First-principles data

r²SCAN run on NaScTiO4 (space group Pnma) finished: V/N = 11.1 Å³/atom
r²SCAN run on ThAuPb (space group F-43m) finished: V/N = 28.5 Å³/atom
r2SCAN+rVV10 run on NiIn2 (space group Fm-3m), (110) facet, no spin finished: electron work function = 4.45 eV
r2SCAN+rVV10 run on defect pyrochlore TlTaO3 finished: V/N = 15.0 Å³/atom
r²SCAN run on TiPd2 (space group I4/mmm) finished: enthalpy of formation = -0.65 eV/atom
GGA-PBE run on L12 LaPd3, (111) facet finished: surface energy per unit area = 1.09 J/m^2
PET-MAD, by classical dynamics run on Li3ZnInS4 (space group Pc), element: Li, temperature: 600, vacancies: 2 finished: log10 of the Li tracer diffusion coefficient (or its upper bound) at 600 K with 2% Li vacancies, from MD with a universal interatomic potential = -5.45 cm²/s, base-10 logarithm of the lithium ion conductivity (or its upper limit) at 600 K with 2% vacancies on the lithium sublattice from molecular dynamics using a universal machine-learning potential = -0.46 S/cm, Li diffusion activation energy Ea (2% of Li sites vacant, MD with a universal MLIP) = 0.28 eV
r²SCAN run on ThCr2Si2-type BaCo2As2, no spin finished: volumetric mass density = 6.98 g/cm^3, atomization energy per atom = 4.05 eV/atom, N(EF) = 0.956 per eV per atom
VASP (PBEsol) run on crystal of MoS2 grown at anion share 0.75 and a temperature of 680 °C, with phosphorus doping of 10^17.85 per cm³ finished: log10 of the free hole concentration p in cm⁻³ = 17.52, log₁₀ of the solubility C_sol in cm⁻³ = 17.21, dopant chemical potential relative to saturation = 0.128 eV
a learned potential, harmonic, on a structure that the potential relaxed and DFT didn't run on Sr3SiO5 (space group I4/mcm) finished: wavenumber of the lowest-lying q = 0 optical phonon computed with an ML potential (negative for an unstable mode) = 70 1/cm, maximum phonon frequency at Γ from a machine-learned interatomic potential (no NAC) = 955 1/cm, phonon ω_min over cell-doubling q (ML potential, < 0 if imaginary) = -82 1/cm, largest imaginary phonon frequency from a machine-learning potential (given as negative, 0 if none) = -82 1/cm, phonon ω_max (MLIP) = 1030 1/cm
VASP (PBEsol) run on crystal of GaAs with zinc doping of 10^20.2 per cm³, thermally annealed at 500 °C following 1000 °C growth at anion share 0.55 under hydrogen at 10^−2 bar finished: log10 of the free hole concentration p in cm⁻³ = 20.20, acceptor energy level = 0.0212 eV, log₁₀ of the charge carried by compensating defects in e per cm³ = 15.98, dopant chemical potential relative to saturation = -0.438 eV
Our DFT code (PBE-D3) run on ZIF built from Be nodes and linkers having Cl in position 2 and H in positions 4 and 5 finished: elastic modulus under isotropic strain = 14.4 GPa, refractive index n = 1.422, ε(0) = 2.21
VASP (LDA) run on In primary knock-on atom in AlAs strained by +1% finished: TDE = 10.6 eV, formation energy E_f of the Frenkel pair = 5.29 eV, Ea (return) = 0.365 eV, ΔV_rel of the defect pair = -3.52 Å3
GGA-PBE run on LaZrSn (space group P4/nmm) finished: net magnetization = 0.14 μ_B/atom
BEEF-vdW run on Si2O3Cl2 (space group P321) finished: enthalpy of formation = -2.27 eV/atom
r²SCAN run on IrPtSi3 (space group P-3m1), (0001) facet finished: surface energy per unit area = 1.32 J/m^2
r²SCAN run on Cs4Mo3O10(OH)2 (space group P-1) finished: enthalpy of formation = -2.07 eV/atom
r2SCAN, against HSE06's band edges run on rhombohedral lead scandium tantalum oxide, Tl incorporated on the Pb sublattice (Tl_Pb) finished: donor ionization energy = 3.01 eV, acceptor ionisation energy (EA − EV) = 1.07 eV, trap depth of the deepest defect level, relative to the nearest band edge = 1.07 eV
r2SCAN+rVV10 run on CsSi3P3 (space group P2/m), (001) facet finished: surface energy per unit area = 0.33 J/m^2
r2SCAN+rVV10 run on BaPS4 (space group P-1) finished: enthalpy of formation = -1.06 eV/atom
HSE run on Li2TiTeO6 (space group P-31c) finished: calculated direct band gap = 4.37 eV [experimental value: Li2TiTeO6 (Pnn2): band gap = 3.67 eV]
VASP (PBEsol with hybrid band edges) run on crystal of SnSe grown at anion share 1 and a temperature of 400 °C, with sodium doping of 10^19.3 per cm³ finished: log10 of the free hole concentration p in cm⁻³ = 19.30, acceptor energy level = 0.00163 eV, dopant chemical potential relative to saturation = -0.143 eV
Our DFT code (LDA, charged gate) run on H|Si2|H at +0.7% strain with 18.5×10¹² electrons per cm² finished: Stark shift of the band gap = -5 meV, V_gate = 2.13 V, gate-stack CET = 1.64 nm
r²SCAN run on ThIr (space group Cmcm) finished: enthalpy of formation = -1.09 eV/atom
VASP (PBE) and PyCCE run on SV⁰ in 3C-SiC at (0, 0, +1)% strain, 2.7% ¹³C and 7% ²⁹Si finished: Fermi contact hyperfine coupling a of ¹³C at C1 = 33.4 MHz, number of nuclear memories per center = 0.938, T2* (Ramsey) = 1.13 µs, T2 = 0.964 ms
r²SCAN run on sodium orthoplumbate (space group P-1) finished: depth of the hole polaron level = 1.76 eV, self-trapping energy EST of a hole = 0.72 eV
GGA-PBE run on Ba2Ir (space group I4/mcm), (112) facet (remark: perhaps lowered by a distortion) finished: surface energy per unit area = 0.25 J/m^2
r2SCAN+rVV10 run on La2TeBr2 (space group R-3m) finished: enthalpy of formation = -1.95 eV/atom
r2SCAN+rVV10 run on beta-PbO (space group Pbcm) finished: enthalpy of formation = -1.27 eV/atom [experimental value: formation enthalpy = -218 kJ/mol, or -1.13 eV/atom (298 K, yellow form)]
r²SCAN run on Na3ZnAlO4 (space group I222) finished: net magnetization = 0.00 μ_B/atom
HSE run on NaLuO2 (space group C2/m) finished: calculated E_gap = 5.65 eV
VASP (HSE06, coarse mesh) run on −0.7%-strained InSb finished: log₁₀ C_eeh (direct) = -26.11 cm⁶/s, log10(direct Auger coefficient Cp) = -26.21 cm⁶/s, min(EX, EL) − EΓ = 0.665 eV